First-principles data

Compound; Space group; System; observed; Method; Remark; Result
BiSb₅Se₆Te₃; No. 8; freestanding sheet, 2-layer-thick film; -; rMS-RPBEl; -; E_vac − E_CBM 4.57 eV
cubic InP; No. 216; -; volume = 25.27 Å³/atom (diffraction); r²SCAN; -; cell volume per atom 25.7 A^3/atom
Ta₅Mo₃; No. 107; Zr_Ta defect (site 1 of 4), substitution level 1/20; -; r²SCAN; -; mean density of states in a window of roughly ±0.4 eV centred on E_F 0.897 states/eV per atom
chalcopyrite GaAs₀.₅Sb₀.₅; -; (110) slab, 6.3 Å thick layer; bulk GaAs0.5Sb0.5 (alloy, F-43m): band gap = 0.81 eV; evGW0@r2SCAN; -; calculated band gap E_g 1.11 eV
Mn; No. 166; (101̄1) slab, 10.6 Å thick layer; -; optPBE-vdW; doubtful; net magnetization 0.06 μB per atom
NaO; No. 71; (010) slab, 4.8 Å thick layer; -; HSE06; -; "average distance from each atom to its closest neighbor 1.868 Å; slab thickness d between the centres of the outermost atoms 3.425 Å; shortest interatomic distance 1.502 Å"
A15 Nb₃Pt; No. 223; Sr_Nb defect, substitution level 1/24; -; PET-MAD-S 1.6 (machine-learned potential); -; substitutional energy 2.90 eV
Y₃Rh₂AuIn₃; No. 189; Cd_In defect, doped with 11.1% cadmium; -; r²SCAN; doubtful: the k-mesh, or the interpolation on it, may be too coarse; "lattice constant a 7.575 Å; unit-cell parameter c 3.934 Å"
Fe₂NiSn₃; No. 65; -; -; r²SCAN; -; calculated band gap E_g 0.00 eV
KRuTeO6; P312; (11-20) surface, 5.2 Å film; -; HSE06; not the ground state; E_vac − E_CBM 3.46 eV
Ba₃As₂S₈; No. 164; -; -; PBEsol; -; "c33 101.6 GPa; c44 14.71 GPa; maximum zone-centre phonon frequency ω_max of the modelled cell 451.2 cm⁻¹; median energy of optical excitations 5.557 eV; polycrystalline Poisson's ratio ν (Hill average) 0.297; v_L (polycrystal) 3.861 km/s"
Sr2Cu2ZnO2S2; I4/mmm; (100) surface, 7.9 Å film; -; LDA; doubtful: it includes the strain energy of another functional's geometry; specific surface energy 0.94 J m⁻²
Ni₂Si; No. 129; -; Ni2Si (Pnma): formation enthalpy = -140.7 kJ/mol (298 K); r2SCAN+rVV10; -; E_f -0.47 eV atom⁻¹
BaY₃Ru; No. 51; (001) slab, 6.6 Å thick layer; -; PBEsol; -; specific surface energy 0.62 J m⁻²
scheelite-type UGeO₄; -; -; -; HISS; -; largest local magnetic moment (spin contribution) 1.706 μ_B
ScIrCoSn; No. 216; -; -; PBEsol; without LO-TO splitting; highest phonon wavenumber at q = 0 (without LO–TO splitting) 257 cm⁻¹